First-principles data

Compound  Space group  Case  Theory  Remark  Result  measured
Ag3Bi2AsSe6  P-3m1  -  PET-MAD-S 1.6 (machine-learned potential)  -  softest optical mode frequency at q = 0 (negative if unstable) -103.6 1/cm  -
zinc blende CdS  F-43m, cubic  -  GW (G0W0 from PBEsol)  -  calculated E_g^dir 1.885 eV  band gap 2.42 eV (sphalerite, 298 K)
Al  Im-3m  -  revPBE+D3(BJ)  -  density of states N(E) averaged over approximately E_F ± 0.2 eV 0.398 states/eV per atom; energy relative to the face-centred cubic (fcc) structure 119.7 meV atom⁻¹  -
ordered HgGa0.5Al0.5O2  P-3m1, trigonal  -  MACE-MPA-0 (machine-learned potential)  -  incompressibility 124 GPa  -
MoN  P63/mmc, hexagonal  +0.8% biaxial strain in the (10-10) plane  PBE  -  unit-cell edge length c 11.49 Å; density 8.953 g/cc; mean nearest-neighbour distance 2.168 Å; shortest Mo–neighbor distance in the first coordination shell 2.150 Å; d_max from Mo to its first coordination shell 2.226 Å; relative change in the (10-10) interplanar spacing -0.526 %  unstrained MoN (hexagonal): density 9.2 g/cm³ (298 K)
CuScSi  P-62m, hexagonal  -  PBE  -  cell length a 6.425 Å; unit-cell edge length c 3.951 Å; density 4.817 g/cc; mean nearest-neighbour distance 2.575 Å  a = 6.426, c = 3.922 Å (Fe2P type, X-ray powder diffraction), density 4.85 g/cm³ (Fe2P type, X-ray density, X-ray powder diffraction)
NbHfPb2O6  P4/mmm, tetragonal  at 5 GPa  PBE  -  atomic volume 13.6 Å³ per atom  -
wurtzite InSb  P63mc, hexagonal  +1.5% shear strain between [1-100] and [11-20]  PBE+D3(BJ)  -  strain energy 0.410 meV atom⁻¹; τ_shear 0.265 GPa  -
BeO  P42/mnm, tetragonal  -2% biaxial strain in the (001) plane  PET-OMat-S (machine-learned potential)  -  strain energy 7.391 meV atom⁻¹; half-trace of the in-plane stress tensor (compression negative) -8.098 GPa  -
PtO  P42/mmc  -  PBEsol  doubtful: two programs disagree under PBEsol  atomic volume 12.7 Å³ per atom  volume 12.34 Å³/atom (diffraction)
Ga4NPAs2  I-4, tetragonal  +2% biaxial strain in the (001) plane  PBEsol  -  strain energy 6.177 meV atom⁻¹; half-trace of the in-plane stress tensor (compression negative) 2.605 GPa  -
InGaSe2  R3m  -  PBE+D4  -  atomic volume 26.6 Å³ per atom  -
PtCoGeSi  Pmn21, orthorhombic  -  SevenNet-0 (machine-learned potential)  -  atomic volume 14.2 Å³ per atom  -
PbZrO3  P4mm  -  B3LYP  -  calculated energy band gap 3.67 eV  -
CoCu2Al  P4mm  -  PW91  -  calculated energy band gap 0.00 eV  -
RbTmCoF6  Imma  -  PBE+U  -  formation enthalpy -3.45 eV atom⁻¹  -
Bi2RuTiO6  P4/mmm  -  PBE  -  density of states N(E) averaged over approximately E_F ± 0.2 eV 0.453 states/eV per atom; spin polarization around the Fermi energy -16.26 %; largest atomic spin magnetic moment 0.278 μB  -
VCrRb2F10  Pmc21, orthorhombic  -  PBE+U  -  formation enthalpy -3.03 eV atom⁻¹  -
Nb2TaZrN4  Pmm2, orthorhombic  -  PBE  -  density of states N(E) averaged over approximately E_F ± 0.2 eV 0.339 states/eV per atom  -
PbSb  P-6m2, hexagonal  -  PBEsol  -  density of states N(E) averaged over approximately E_F ± 0.2 eV 0.548 states/eV per atom; ⟨v_F⟩ 11.31 10⁵ m/s  -
WZrO5  I4mm, tetragonal  -  optB88-vdW  -  formation enthalpy -2.76 eV atom⁻¹  -
NiMgO2  P3m1, trigonal  on the lattice of FeNiO2  AM05  -  largest atomic spin magnetic moment 1.554 μB  -
ordered Hg0.5Zn0.5SnO2  P4/nmm, tetragonal  -  r2SCAN+D3(BJ)  -  formation enthalpy -1.02 eV atom⁻¹  -
TiSr2N2Br2  I4/mmm, tetragonal  -  SevenNet-0 (machine-learned potential)  doubtful: it relaxed to a cell whose proportions differ from the given one's by over 8%  single-crystal elastic constant C44 13.96 GPa; Poisson's ratio (Voigt–Reuss–Hill average) 0.202; polycrystalline longitudinal elastic wave velocity v_l 3.478 km/s; transverse acoustic velocity v_T in polycrystalline form 2.126 km/s; Debye temperature (elastic) 253.4 K  -